{"formula": "intermetallic Zn₃Al", "sg": "P6̄m2", "xc": "MACE-MPA-0 (machine-learned potential)", "formation energy from the elements [eV per atom]": 0.0}
{"formula": "intermetallic Ta₂AgPdAl₂", "sg": "C2/m", "xc": "r2SCAN", "mean atomic volume [A^3/atom]": 16}
{"formula": "calcium platinum lead oxide (CaPtPb₂O₆)", "sg": "Cmmm", "case": "+4.5% uniaxial strain along [100], other dimensions held", "xc": "r2SCAN", "remark": "doubtful: the average over energy may be far from the value at the Fermi level itself, and can even change the other way", "electronic DOS in a window of about ±0.2 eV centered on the Fermi energy [states/eV per atom]": 0.217}
{"formula": "indium aluminum antimonide (InAl₅Sb₆)", "sg": "P3m1", "xc": "PET-OMat-S (machine-learned potential)", "directionally averaged lattice thermal conductivity κ_L at 300 K [W m⁻¹ K⁻¹]": 13.17, "basal-plane (⊥ c) lattice thermal conductivity at T = 300 K [W m⁻¹ K⁻¹]": 15.34, "c-axis lattice thermal conductivity at 300 K [W m⁻¹ K⁻¹]": 8.832, "average lattice thermal conductivity of the isotopically pure crystal at 300 K [W m⁻¹ K⁻¹]": 13.36}
{"formula": "intermetallic FeCo₂Ir₆", "sg": "P3̄1m", "xc": "PBEsol", "remark": "not the ground state", "alloy formation enthalpy from the P3̄m1 parent compounds FeIr₂ and CoIr₂ [meV/atom]": -7.850, "ν (Hill average)": 0.244, "longitudinal sound velocity v_l (polycrystalline) [km/s]": 5.605, "transverse elastic wave velocity in the polycrystal [km/s]": 3.260, "Debye temperature from elastic constants [K]": 457.2}
{"formula": "chalcopyrite AgAlS₂", "observed": "volume 20.80 Å³/atom (diffraction)", "xc": "PET-OMAD-S (machine-learned potential)", "mean atomic volume [A^3/atom]": 21}
{"formula": "intermetallic SrCuIn", "sg": "C2/m", "xc": "r2SCAN", "volumetric mass density [g/cm3]": 5.758, "avg. NN distance r_NN [Å]": 2.817, "lattice constant b [Å]": 4.382, "unit-cell parameter c [Å]": 7.544, "β (conventional cell) [deg]": 125.8, "mean Cu-site bond distance (CN = 4) [Å]": 2.692}
{"formula": "CaF2", "sg": "Fm-3m", "observed": "thermal conductivity 10 W/(m K) (cubic)", "xc": "PET-MAD-S 1.6 (machine-learned potential)", "directionally averaged lattice thermal conductivity κ_L at 300 K [W m⁻¹ K⁻¹]": 8.657, "average lattice thermal conductivity of the isotopically pure crystal at 300 K [W m⁻¹ K⁻¹]": 8.695}